DFT results

Q: What does r²SCAN give for PdSc4Ge3O14 (R-3m, No. 166)?
A: The density is 5.36 g/cm³, the energy above competing phases is 5 meV/atom and the cohesive energy is 5.84 eV/atom.

Q: What does r2SCAN+rVV10 give for Ba7Ga6C36 (P-62m, No. 189)?
A: The net moment is 0.00 μB/atom.

Task: estimate the r²SCAN result for MgNb2O6 (P-31m).
Answer: energy of formation -2.90 eV/atom
When MgNb2O6 (Pbcn) is measured, the formation enthalpy is -2576 kJ/mol (powder, DSC heat of reaction of MgO with Nb2O5).

Task: estimate the r2SCAN-L result for NaAu2 (Fd-3m, No. 227).
Answer: density 11.15 g/cm³ and states at Fermi level 0.27 per eV per atom

Task: estimate the r²SCAN result for the (011) facet of BaCuScS3 (Cmcm, No. 63).
Answer: surface energy 0.57 J/m2

Q: What does r2SCAN+rVV10 give for V6WSe10S4 (R3)?
A: The shear modulus is 28 GPa and the Young's modulus is 69 GPa.

Q: What does r²SCAN give for the (112) surface of Ta2Ru4SnGe (P4/mmm)?
A: The work function is 4.36 eV.

Q: What does r2SCAN+U, scaled to measurement give for Li2Cu2Mg2PH4Cl9 (P1, No. 1)?
A: The energy of Mn²⁺'s emission from r2SCAN+U is 1.97 eV.

Q: What does r2SCAN+rVV10 give for the (10-11) surface of Sc4SiN3 (P63/mmc)?
A: The surface energy is 1.92 J/m2.

Q: What does r²SCAN give for tantalum(IV) carbide (P6_3/mmc, No. 194)?
A: The volume is 11.7 Å³/atom.
In the lab, TaC (Fm-3m) shows a volume of 11.04 Å³/atom (diffraction).

Task: estimate the r²SCAN result for KBa3GeSe3 (I-43m, No. 217).
Answer: shear modulus 14 GPa and Young's modulus 35 GPa

Task: estimate the r²SCAN result for YMg3N3 (P-31m).
Answer: energy of formation -0.97 eV/atom